Simulation summary

We ran DFT-HSE06 on an ultrathin sheet of SnPtSSe₃ (Pm, monoclinic) (4 ML) (remark: doubtful) and found that its valence band maximum below the vacuum level is 5.13 eV. We ran DFT-PBEsol on Sn on the Bi site (Sn_Bi) (site 1 of 2) in scandium bismuth aluminum oxide (ScBi₂AlO₆) (R3, rhombohedral) (1-in-6 replacement) (remark: doubtful) and found that its net μ_spin per cell is 0.125 μ_B and its maximum local spin moment is 0.022 μ_B. When lutetium aluminum oxide (LuAlO₃) (R32, rhombohedral) is calculated with HSE06@PBE, the theoretical widest DOS gap near the Fermi level E_F is 6.370 eV and the theoretical E_gap (HOMO-LUMO) is 6.370 eV. When SnGeSi2O8 (C2) is calculated with DFT-PBEsol, the average nearest-neighbor distance around Ge (CN = 4) is 1.761 Å and the average nearest-neighbor distance around Sn (CN = 4) is 1.941 Å. We ran DFT (LDA) on In₄AsPO₁₀ (P1, triclinic) (remark: doubtful) and found that its hole eff. mass (directional harmonic avg.) is 2.212 m0. We ran DFT-PBEsol on the (1 1 0) face of Pd-In compound PdIn (Pm3̄m, cubic) (11.5 Å thick film) and found that its surface energy γ is 0.94 J m-2. When the (112̄0) face of aluminum nitride (AlN) (7.8 Å thick film) is calculated with DFT-PBE, the valence band maximum below the vacuum level is 5.65 eV. Measurements on AlN (P63mc) find an ionisation energy of 9.5 eV (air-exposed epitaxial film, unchanged after sputter and anneal, synchrotron ARUPS). When a (110) film of ZrSnS4 (about 8 Å thick ({100} on the underlying cubic axes), with Te for the outermost S) is calculated with DFT-r2SCAN, the CBM depth below vacuum is 5.31 eV. When indium bromide (InBr) (Cmcm, orthorhombic) is calculated with DFT-r2SCAN, the a-axis lattice constant is 4.578 Å, the cell length b is 12.42 Å, the length of lattice vector c is 4.576 Å, the D_calc is 4.969 g/cm3, the mean nearest-neighbour distance is 2.986 Å and the average nearest-neighbor distance around Br (CN = 5) is 3.225 Å. Experimentally, it has a = 4.46, b = 12.39, c = 4.73 Å (diffraction, on the paper's own axes) and a density of 4.96 g/cm³ (orthorhombic, 298 K). When a (110) film of CdO (about 8 Å thick) is calculated with DFT-PBEsol, the theoretical VBM–CBM gap is 0.00 eV. When the (1 0 0) face of lead tin selenide (PbSn₄Se₅) (I4/mmm, tetragonal) (4.2 Å thick film) is calculated with DFT-PBE, the valence band maximum below the vacuum level is 4.68 eV. We ran DFT-PBE on the Ir-Co-Al compound IrCo₂Al (Immm, orthorhombic) and found that its total magnetic moment per atom is 0.86 μB per atom.